Calculated properties

Formula & Symmetry & System & Functional & Remark & Result & lab value \\
\hline
AgScSiSe4 & I-4 & - & PET-OMAD-S (machine-learned potential) & without LO-TO splitting & highest zone-center phonon 417 cm-1 & - \\
monoclinic Rh2Pt4In7Sn & Pm & uniaxial strain ε = +1.6% along [100] & HSE06 & - & density of states within about 0.4 eV of the Fermi level 0.404 states/eV per atom & - \\
IrGe & F-43m & - & SCAN & doubtful: it includes the strain energy of another functional's geometry & formation energy 0.10 eV/atom & IrGe (Pnma): formation enthalpy = -66.2 kJ/mol (by direct synthesis calorimetry) \\
trigonal TiTaNbMo6 & P312 & under biaxial strain of +1.5% in the (0001) plane & r²SCAN & - & volume 16.3 Å³/atom & - \\